First-principles data

crystal  symmetry  case  method  remark  result  expt.
NbMoAl₆  P4/mmm  -  OFR2  -  calculated energy gap 0.0 eV  -
TiSn₂S₄Se₂  C2/m  -  PBEsol+DMFT  -  max. long-lived d moment (PM state) 0.043 Bohr magnetons; maximum short-time (τ = 0) d-shell moment 1.413 Bohr magnetons  -
ScIn₂YN₄  Pmm2  -  DFT-r2SCAN  -  mean atomic volume 16 Å³/atom  -
ordered Sn₀.₂₅Ge₀.₇₅Se  R-3m  -  DFT-r2SCAN  -  calculated energy gap 0.0 eV  -
lanthanum zirconate pyrochlore  -  (001) biaxial strain, ε = -2%  DFT-r2SCAN  -  directionally averaged hole effective mass (harmonic mean) 0.829 mₑ; E_strained − E_unstrained 11.21 meV per atom; half-trace of the in-plane stress tensor (compression negative) -6.374 GPa  -
NbZn2Ge  P4/mmm  -  MS-B86bl  -  mean atomic volume 15 Å³/atom  -
α-PbO  P4/nmm  -  DFT (LDA)  -  electron effective mass 0.30 mₑ  -
LiLa₂NbO₆  P2₁/c  uniaxially strained by -0.5% along [001]  DFT-PBEsol  -  electron effective mass 2.04 mₑ  -
C₃₈H₅₂N₂O₂  P-1  -  rVV10  -  E_form -0.2 eV atom⁻¹  -
C₅H₁₂S₄  I-4  -  SCAN  -  calculated lowest direct bandgap 4.721 eV  -
cubic BaPbO3  Pm-3m  -  LAK  -  E_form -2.0 eV atom⁻¹  -
C₂N₄O₄S₃  C2/c  (001) biaxial strain, ε = -2%  DD-r2SCANH  -  calculated energy gap 3.9 eV  -
A-type lanthanum oxide  -  strained +1.8% in shear between [11-20] and [1-100]  r2SCANh  -  calculated energy gap 5.1 eV  unstrained La2O3 (P-3m1): band gap 5.4 eV (single crystal, optical absorption edge)
fergusonite LuNbO4  C2/c  +1% uniaxial strain along [010]  DFT-PBEsol  doubtful  electron effective mass 1.53 mₑ  -
silicon ditelluride (SiTe₂)  Pa-3  -  DFT-HSE06  doubtful: it includes the strain energy of another functional's geometry  E_form 0.3 eV atom⁻¹  -
Te₂SeSO₈  Cm  uniaxially strained by -1.6% along [100]  DFT-HSE06  -  mean atomic volume 15 Å³/atom  -
YScTl2Se4  P1  -  DFT-PBEsol  -  directionally averaged hole effective mass (harmonic mean) 0.218 mₑ; total energy with respect to the P2/m-ordered phase -2.424 meV per atom  -
Ca₃PBrCl₂  P4/mmm  -  revTPSS  -  E_form -2.0 eV atom⁻¹  -
Rh₂CoBi  I4/mmm  parallel spin alignment  DFT (LDA)  -  total magnetic moment per atom 0.5 μB per atom  -
SrIr2Si2  I4/mmm  +3% uniaxial strain along [100]  PET-OMAD-S (machine-learned potential)  -  E_strained − E_unstrained 9.946 meV per atom; uniaxial stress (+ tensile, − compressive) 6.110 GPa  -
Mn₃Co₂  C2/c  -  DFT-PBEsol  -  E_form 0.0 eV atom⁻¹  -
ZrAl₅C₄  P3m1  -  SCAN  -  calculated energy gap 0.0 eV  -
matlockite-type BaFI  -  -  HSEsol  -  calculated lowest direct bandgap 4.790 eV  -
ordered In₀.₅Ga₀.₅P  P3m1  -  AM05  -  electron effective mass 0.09 mₑ  In0.5Ga0.5P (alloy, F-43m): electron mass 0.092 m_e (film, optically detected cyclotron resonance)